CrFeCo4Al2 (R-3m)
functional: PBEsol
energy of formation: -0.29 eV per atom

LaNiNb2O7Cl (P4/mmm)
functional: HSE06
net moment: 0.17 μB per atom

cadmium ferrite (CdFe<sub>2</sub>O<sub>4</sub>) (Imma, orthorhombic)
functional: vdW-DF-cx
remark: doubtful: it includes the strain energy of another functional's geometry
energy of formation: -1.30 eV per atom
experiment: CdFe2O4 (Fd-3m): formation enthalpy = -1.584 eV/atom

Ni<sub>4</sub>CoAl<sub>5</sub> (P4/mmm, tetragonal)
functional: SevenNet-0 (machine-learned potential)
shear modulus (Hill average): 44.77 GPa
Young's modulus (Hill average): 123.6 GPa
elastic constant C11: 198.4 GPa
elastic constant C12: 157.6 GPa
elastic constant C13: 158.7 GPa
elastic constant C33: 204.1 GPa

Nb<sub>4</sub>Mo (I4/m, tetragonal)
functional: PET-OMat-S (machine-learned potential)
shear modulus (Hill average): 23.49 GPa
Young's modulus (Hill average): 67.60 GPa
elastic constant C11: 226.3 GPa
elastic constant C12: 175.5 GPa
elastic constant C13: 145.1 GPa
elastic constant C33: 272.8 GPa

TaTiSi<sub>3</sub>C<sub>5</sub> (Cm, monoclinic), +2% uniaxial strain along [001], other dimensions held
functional: PBEsol
density of states within about 0.2 eV of the Fermi level: 0.179 states/eV per atom
energy relative to the unstrained cell: 5.290 meV/atom
uniaxial stress, positive in tension: 7.651 GPa

LaYAl2O6 (Pmma), Pmma order with 67% unlike pairs
functional: MACE-MPA-0 (machine-learned potential)
highest zone-centre vibration of the computed cell: 727.0 cm⁻¹
energy relative to the Imm2 order: 8.078 meV/atom

W2S3Se (Cm)
functional: GFN1-xTB (tight binding)
remark: doubtful: it relaxed to a cell whose proportions differ from the given one's by over 8%
hole mass (harmonic mean over directions): 0.634 m_e

wurtzite MgTe (P63mc), -3% uniaxial strain along [11-20]
functional: r2SCAN
mean electron mass: 0.19 electron masses

Ti<sub>2</sub>ZrMoS<sub>8</sub> (P2/m, monoclinic)
functional: rVV10
shortest distance from S to its first shell of neighbours: 2.450 Å
longest distance from S to its first shell of neighbours: 2.545 Å

As<sub>2</sub>SSe<sub>2</sub> (C2/m, monoclinic), at 1 GPa
functional: rMS-RPBEl
remark: doubtful
onset of strong absorption (10 per μm): 1.187 eV

γ-TiAl (P4/mmm)
functional: PET-OMat-S (machine-learned potential)
energy of formation: -0.41 eV per atom
experiment: formation enthalpy = -72.7 kJ/mol, or -0.377 eV per atom

tungsten (W) (Fd-3m, cubic), +2.25% biaxial strain in the (001) plane
functional: r2SCAN
density of states within about 0.2 eV of the Fermi level: 1.170 states/eV per atom
energy relative to the unstrained cell: 6.396 meV/atom
mean in-plane stress, positive in tension: 3.471 GPa

Ta<sub>2</sub>Cu<sub>3</sub> (I4/mmm, tetragonal)
functional: PET-OMat-S (machine-learned potential)
elastic constant C44: 95.81 GPa
Poisson's ratio (Hill average): 0.394
longitudinal speed of sound in a polycrystal: 4.095 km/s
transverse speed of sound in a polycrystal: 1.715 km/s
elastic Debye temperature: 237.3 K

RbSbF<sub>4</sub> (C2, monoclinic)
functional: PBEsol
remark: doubtful: two programs disagree under PBEsol
hole mass (harmonic mean over directions): 3.927 m_e
Poisson's ratio (Hill average): 0.324

Ge<sub>3</sub>C<sub>4</sub> (C2/m, monoclinic)
functional: r2SCAN
mean electron mass: 0.36 electron masses

CrTaF6 (P4/mmm), P4/mmm order with 67% unlike pairs
functional: SevenNet-l3i5 (machine-learned potential)
volume: 18.9 Å³ per atom

Mg<sub>2</sub>PbSnSe<sub>4</sub> (Pmm2, orthorhombic)
functional: PBEsol
elastic Debye temperature: 258.4 K
hole mass (harmonic mean over directions): 0.270 m_e

Ga<sub>2</sub>Al<sub>3</sub>NP<sub>4</sub> (R3m, rhombohedral)
functional: GW (G0W0@HSE06)
computed smallest direct gap: 1.428 eV

C<sub>8</sub>H<sub>6</sub>I<sub>4</sub> (P-1, triclinic)
functional: rVV10
volume: 16.5 Å³ per atom

Hf<sub>4</sub>BP<sub>3</sub> (Pm-3m, cubic)
functional: HSE06
computed band gap: 0.00 eV

MnAu<sub>2</sub>Sn (Fm-3m, cubic), +1.5% uniaxial strain along [111], other dimensions held
functional: PBEsol
density of states within about 0.2 eV of the Fermi level: 0.311 states/eV per atom
mean Fermi velocity: 8.008 10⁵ m/s
spin polarisation near the Fermi level: -38.61 %
largest spin moment on one atom: 3.919 μB
magnetocrystalline anisotropy (positive for an easy axis): 0.030 meV/atom
magnetocrystalline anisotropy per volume (positive for an easy axis): 0.264 MJ/m³

Sc<sub>2</sub>ZnSb<sub>4</sub> (P-4m2, tetragonal)
functional: MS0
volume: 23.7 Å³ per atom

RbMg<sub>4</sub>Sb<sub>3</sub> (P4/mmm, tetragonal)
functional: PBE0
lowest optical phonon at the zone centre (negative if imaginary): 37.65 cm⁻¹

C<sub>2</sub>H<sub>6</sub>Hg (P2<sub>1</sub>/c, monoclinic), at 0.5 GPa
functional: HSE06+D3
mean electron mass: 0.95 electron masses

TaCo<sub>2</sub> (Fd-3m, cubic), spins alternating (001) planes
functional: OFR2
density of states within about 0.2 eV of the Fermi level: 1.536 states/eV per atom
largest spin moment on one atom: 0.000 μB
energy relative to the ferromagnetic start: 6.28 meV per Co atom

InGa<sub>3</sub>P<sub>2</sub>As<sub>2</sub> (P3m1, trigonal)
functional: SCAN+rVV10
energy of formation: -0.34 eV per atom

Sc3CoIn2 (P4/mmm)
functional: PBEsol
lattice constant a: 3.153 Å
lattice constant c: 11.66 Å
density: 6.066 g/cm³
mean distance to the nearest neighbour: 2.885 Å
shortest distance from In to its first shell of neighbours: 3.083 Å
longest distance from In to its first shell of neighbours: 3.153 Å

Au3BiSe4 (I-42m)
functional: SCAN+rVV10
density of states within about 0.2 eV of the Fermi level: 0.575 states/eV per atom

Nb10Si7 (P-31m)
functional: PET-OMat-S (machine-learned potential)
bulk modulus: 182 GPa

Cs<sub>2</sub>CdSnTeSe<sub>3</sub> (Cmm2, orthorhombic)
functional: r2SCAN+D3(BJ)-ATM
remark: doubtful: it includes the strain energy of another functional's geometry
energy of formation: -0.96 eV per atom

Sn<sub>2</sub>CrTe<sub>2</sub>F<sub>2</sub> (P-4m2, tetragonal), +1.5% biaxial strain in the (001) plane
functional: PBEsol
remark: not the ground state
computed band gap: 0.00 eV